Cs3W2Cl9 (P63/mmc): calculated and measured properties

Volume
- experiment: 28.83 Å³/atom (diffraction)
- calculated, r2SCAN+U+rVV10: 29.01 Å³/atom